{"compound": "MgIn₂S₄", "space_group": "I4̄", "method": "DFT (PBEsol)", "elastic constant C33 [GPa]": 45.25, "elastic constant C44 [GPa]": 24.00, "highest zone-centre vibration of the computed cell [cm⁻¹]": 348.6, "Poisson's ratio (Hill average)": 0.278, "longitudinal speed of sound in a polycrystal [km/s]": 3.713, "transverse speed of sound in a polycrystal [km/s]": 2.061}
{"compound": "Sr₂Se₃", "space_group": "I4₁md", "method": "DFT-LDA", "calculated band gap [eV]": 0.0}
{"compound": "LiNbO3-type LiTaO₃", "system": "pressure: 15 GPa", "method": "DFT (PBEsol)", "lowest optical phonon at the zone centre (negative if imaginary) [cm⁻¹]": 152.9, "mean lattice thermal conductivity at 300 K [W/(m K)]": 10.58, "lattice thermal conductivity along the c axis at 300 K [W/(m K)]": 12.95, "mean lattice thermal conductivity at 300 K with a single isotope of each element [W/(m K)]": 10.60, "observed": "LiTaO3 (R3c) at ambient pressure: thermal conductivity 4.2 W/(m K) (single crystal); LiTaO3 (trigonal, R3c) at ambient pressure: thermal conductivity 4.4 W/(m K)"}
{"compound": "Li3PS4", "space_group": "P-43m", "method": "SCAN+rVV10", "formation energy [eV/atom]": -1.1}
{"compound": "MgLaSc₂Pt₂", "space_group": "C2/m", "method": "HSE06 hybrid DFT", "volume [Å³/atom]": 22}
{"compound": "ScAl2", "space_group": "P6/mmm", "method": "DFT (PBEsol)", "density of states within about 0.2 eV of the Fermi level [states/eV per atom]": 0.390, "mean Fermi velocity [10⁵ m/s]": 5.389}
{"compound": "ScTaP2", "space_group": "R-3m", "method": "DFT (PBEsol)", "density of states within about 0.2 eV of the Fermi level [states/eV per atom]": 0.359, "mean Fermi velocity [10⁵ m/s]": 5.342, "shear modulus (Hill average) [GPa]": 84.25, "Young's modulus (Hill average) [GPa]": 211.9, "elastic constant C11 [GPa]": 255.3, "elastic constant C12 [GPa]": 72.89}
{"compound": "Ra₂SrS₃", "space_group": "Immm", "method": "HSE06 hybrid DFT", "formation energy [eV/atom]": -2.2}
{"compound": "MoPd₃", "space_group": "R3̄m", "system": "shear strain of +2.25% between the [11̄00] and [112̄0] directions", "method": "r2SCAN+rVV10", "density of states within about 0.2 eV of the Fermi level [states/eV per atom]": 0.953, "mean Fermi velocity [10⁵ m/s]": 4.188, "energy relative to the unstrained cell [meV/atom]": 1.246, "shear stress [GPa]": 0.972}
{"compound": "Mg₃Zn₂S₃Se₂", "space_group": "R3m", "method": "DFT (PBEsol)", "lattice constant a [Å]": 3.995, "lattice constant c [Å]": 48.87, "density [g/cm³]": 3.375, "mean distance to the nearest neighbour [Å]": 2.395, "shortest distance from Mg to its first shell of neighbours [Å]": 2.436, "longest distance from Mg to its first shell of neighbours [Å]": 2.581}
{"compound": "TaRuCoZn", "space_group": "F4̄3m", "method": "DFT (PBEsol)", "density of states within about 0.2 eV of the Fermi level [states/eV per atom]": 0.159, "mean Fermi velocity [10⁵ m/s]": 3.589, "shear modulus (Hill average) [GPa]": 100.6, "Young's modulus (Hill average) [GPa]": 264.9, "elastic constant C11 [GPa]": 344.9, "elastic constant C12 [GPa]": 189.1}
{"compound": "Cu2Sb-type MnAlGe", "space_group": "P4/nmm", "system": "pressure: 15 GPa", "method": "r2SCAN meta-GGA", "lattice constant a [Å]": 3.717, "lattice constant c [Å]": 5.812, "density [g/cm³]": 6.391, "mean distance to the nearest neighbour [Å]": 2.440, "shortest distance from Al to its first shell of neighbours [Å]": 2.420, "longest distance from Al to its first shell of neighbours [Å]": 2.631, "observed": "MnAlGe (P4/nmm) at ambient pressure: a = 3.914 Å; MnAlGe (tetragonal, P4/nmm) at ambient pressure: density 5.65 g/cm³"}